* Ca2Cl6Pb (P-31m, trigonal), +1.5% equibiaxial strain in (0001): vdW-DF-cx volume 29.1 A^3/atom
* C3HBrTe3 (P21/c, monoclinic), at a pressure of 4 GPa: r2SCAN+D3(BJ) volume 19.8 A^3/atom
* BeNa2P2Sn (P3m1, trigonal): r2SCAN volume 21.3 A^3/atom
* Nb3Ta5 (P4/mmm, tetragonal), -0.75% equibiaxial strain in (001): SevenNet-l3i5 (machine-learned potential) volume 18.2 A^3/atom
* CsInCuSe2 (Cmme): r2SCAN+SOC volume 31.1 A^3/atom
* O2Sr (I4/mmm, tetragonal): MACE-MPA-0 (machine-learned potential) volume 14.8 A^3/atom [experiment: volume = 13.76 Å³/atom (diffraction)]
* MoPt2 (Immm, orthorhombic), at a pressure of 4 GPa: HSE06 volume 14.7 A^3/atom [experiment: MoPt2 (Immm) at ambient pressure: volume = 14.77 Å³/atom (diffraction)]
* MnS4Y2 (Fd-3m, cubic), +3% strain applied along the [001] axis: mBEEF volume 24.9 A^3/atom
* Pt4Se8TaTe2 (P3m1, trigonal): r2SCAN+D3(BJ) volume 22.5 A^3/atom
* CsKI2O6 (Pm), +1.5% biaxial strain in the (001) plane: r2SCAN volume 19.5 A^3/atom
* AgIn5S7Se (R3m, rhombohedral): PET-OMat-S (machine-learned potential) volume 24.2 A^3/atom
* W2RuPt (P4/mmm): LDA volume 14.5 A^3/atom